DFT results

[PET-MAD-S 1.6+D3(BJ) (machine-learned potential)] CuPt-ordered GaAlAs2 [R3m] (remark: without LO-TO splitting): maximum zone-center phonon frequency (no LO-TO splitting) = 369 cm-1
[PET-MAD-S 1.6+D3(BJ) (machine-learned potential)] Rb2MgZnF6 [P4/mmm]: Hill shear modulus = 47.14 GPa, aggregate Young's modulus Y (VRH) = 118.2 GPa, elastic modulus C11 = 138.5 GPa, elastic modulus C12 = 50.29 GPa, elastic modulus C13 = 51.09 GPa, elastic modulus C33 = 138.9 GPa
[LDA] InGa3Sb3As [Cm]: compression modulus = 56 GPa
[r2SCAN] SrCa2Cu3O6 [Cmmm] (remark: doubtful: it includes the strain energy of another functional's geometry): heat of formation = -1.96 eV/atom
[GW (G0W0@PBE)] MgZnO2 [P-4m2], -2% biaxial strain in the (001) plane: calculated lowest direct band-gap energy E_dir = 3.606 eV [observed: MgZnO2 (alloy, P63mc): band gap = 4.5 eV (film)]
[PBEsol] Lu4Ag2LiCuS8 [Cm]: volume = 20.4 Å³ per atom
[PBE0@PBE] Ba2CdO3 [C2/c], at the lattice parameters of Ba2ZnO3: calculated Eg = 4.55 eV
[PBEsol] MAX-phase Mo2GaC, +1.2% (0001) biaxial strain: density of states within about 0.2 eV of the Fermi energy = 0.573 states/eV per atom, average in-plane stress (σxx + σyy)/2 (tensile > 0) = 2.411 GPa
[PBE+U] CoBi2O6 [P1]: largest on-site spin moment = 2.950 μB
[PBEsol] MgZnGe2O6 [R3], +1.6% uniaxial strain along [0001]: mean strain normal to the load axis = -0.273 %
[PBE] KRbAu2 [Fm-3m] (remark: doubtful: the gap is so narrow that the bands may be crossed or inverted): calculated Eg = 0.10 eV
[PBEsol] In2YAl3N6 [Cm], +0.5% biaxial strain in the (001) plane: volume = 13.2 Å³ per atom
[PBE] KInF4 [I-4m2]: volume = 18.1 Å³ per atom
[HSE06@PBE] β-lead(II) fluoride: calculated lowest direct band-gap energy E_dir = 5.893 eV [observed: band gap = 5.0 eV (cubic)]
[revPBE] GeC5Si2 [Cm]: calculated lowest direct band-gap energy E_dir = 1.777 eV
[rigid-ion Morse (force field)] ZrTi3O8 [Cm], uniaxial [100] strain of +3%: energy difference ΔE with respect to the unstrained lattice = 3.270 meV per atom, tension-positive uniaxial stress = 2.741 GPa
[PBEsol] Sc2O2Se [I4/mmm], P = 9 GPa: calculated lowest direct band-gap energy E_dir = 2.049 eV
[MACE-MPA-0 (machine-learned potential)] PtNiCuAl3 [P3m1]: volume = 13.2 Å³ per atom
[PBEsol] La2Co3 [Cmce]: magnetic moment = 0.43 μ_B/atom
[PBE+D3] In3GaSe4 [P3m1], uniaxial [0001] strain of -0.5%: orientationally averaged effective hole mass (harmonic average) = 0.111 m_0
[EAM (force field)] ZrMoCu6 [Pmm2]: compression modulus = 97 GPa
[GFN1-xTB (tight binding)] BN (boron nitride) [P-6m2]: volume = 9.3 Å³ per atom [observed: BN (F-43m): volume = 5.91 Å³/atom (diffraction)]
[MACE-MPA-0 (machine-learned potential)] SrMn2SbBi [P3m1]: lowest zone-centre optic mode frequency (negative when imaginary) = 54.89 cm-1
[HSE06@PBE] SbNbC2, two-dimensional (2D) nanosheet: calculated Eg = 1.35 eV
[LDA] Tl2VCS [P-6m2]: density of states within about 0.2 eV of the Fermi energy = 0.686 states/eV per atom, largest on-site spin moment = 0.018 μB
[PET-MAD-S 1.6+D3(BJ) (machine-learned potential)] In2SeS [P-6m2] (remark: without LO-TO splitting): maximum zone-center phonon frequency (no LO-TO splitting) = 285 cm-1
[PBEsol] ε-Fe2N-type tungsten semicarbide, (10-10) in-plane biaxial strain of +2.4%, no out-of-plane cell relaxation: density of states within about 0.2 eV of the Fermi energy = 0.610 states/eV per atom, energy difference ΔE with respect to the unstrained lattice = 34.77 meV per atom, average in-plane stress (σxx + σyy)/2 (tensile > 0) = 17.79 GPa
[rev-vdW-DF2] Ge2SbGaTe5 [P3m1], -1.2% biaxial strain in the (0001) plane: length of lattice vector a = 4.145 Å, cell length c = 16.99 Å, ρ = 6.404 g/cm3, mean nearest-neighbor separation = 2.916 Å, shortest Sb–neighbor distance in the first coordination shell = 2.994 Å, d_max from Sb to its first coordination shell = 3.174 Å
[SevenNet-0 (machine-learned potential)] GaB3As2Sb2 [P3m1]: elastic modulus C44 = 24.56 GPa
[PBE0@PBE] YAlO3 (yttrium orthoaluminate) [R-3c]: calculated lowest direct band-gap energy E_dir = 7.818 eV
[PBEsol] HfSnS4 [Cmmm] (remark: doubtful: it includes the strain energy of another functional's geometry): heat of formation = -0.88 eV/atom
[PBEsol] TiAuLi2 [P4/mmm]: magnetic moment = 0.40 μ_B/atom